First-principles data

K<sub>2</sub>Ga<sub>2</sub>As<sub>2</sub>O<sub>7</sub> (P-3m1); r2SCAN+rVV10; energy of formation: -1.87 eV per atom
ZrCl<sub>4</sub> (Fdd2); r2SCAN+rVV10; volume: 25.6 Å³ per atom [measured: ZrCl4 (P2/c): volume 27.82 Å³/atom (diffraction)]
Sc<sub>2</sub>NiPd (Fm-3m); r2SCAN, from the optical spectrum; plasma energy of the free electrons: 6.53 eV
SmBiB<sub>2</sub>O<sub>6</sub> (P-1); r2SCAN meta-GGA; static permittivity: 40.0
La<sub>6</sub>Si<sub>4</sub>Br<sub>5</sub> (C2/m); a learned potential, which relaxed it where DFT didn't; volume, as a learned potential alone relaxes it: 29.78 Å³ per atom; formation energy, as a learned potential alone relaxes it: -1.398 eV per atom; energy above rivals, as a learned potential alone relaxes it: 80 meV per atom
Ti<sub>2</sub>TcPt (Fm-3m); PBEsol with the coupling to phonons; Sommerfeld coefficient γ: 11.99 mJ/(mol K²)
TiOCl (Pmmn); rev-vdW-DF2; density: 3.40 g/cm³; energy above competing phases: 16 meV/atom; states at Fermi level: 0.56 per eV per atom [measured: density 3.14 g/cm³ (orthorhombic)]
TlFeS<sub>2</sub> (P4<sub>2</sub>/mmc); r2SCAN+rVV10; largest atomic moment: 3.36 μB; magnetisation: 0.00 T; lead of parallel spins over the best other order: -503 meV per magnetic atom [measured: TlFeS2 (C2/m): ordered moment 1.85 μB (for Fe)]
BaS2 (I4/mcm); r2SCAN+rVV10; calculated Kane energy of the transition across the least direct gap: 0.00 eV
RbSbTe<sub>2</sub> (R-3m), start: r²SCAN; GW (G0W0 from r2SCAN); calculated band gap: 1.31 eV
double perovskite Bi<sub>2</sub>FeCrO<sub>6</sub>; HSE06 hybrid DFT; calculated least direct gap: 2.65 eV [measured: Bi2FeCrO6 (alloy, R3c): band gap 2.7 eV (film, optical transmission)]
ScVGe (P4/nmm); r2SCAN meta-GGA (remark: the magnetic order is undecided); largest atomic moment: 0.24 μB; magnetisation: 0.14 T; size of the spin polarisation at Fermi level: 36 %; lead of parallel spins over the best other order: 2.4 meV per magnetic atom
K<sub>2</sub>AcNb<sub>2</sub>O<sub>7</sub> (I4/mmm); r2SCAN meta-GGA; volume: 14.8 Å³ per atom
NaMgAs (P4/nmm); r2SCAN+rVV10; net moment: 0.00 μB per atom
zircon-type PbThV<sub>2</sub>O<sub>8</sub> (I-4m2); r2SCAN meta-GGA; hole mass in the heaviest direction: 1.55 mₑ; holes' distance to the next band at their edge: 1.27 eV; electrons' least distance to the next band, among the states near their edge: 0.39 eV; holes' least distance to the next band, among the states near their edge: 1.10 eV; complexity factor of the electrons: 0.9
ordered K<sub>1.5</sub>Na<sub>0.5</sub>NiSe<sub>2</sub> (Pmm2); HSE06 hybrid DFT; calculated band gap: 1.76 eV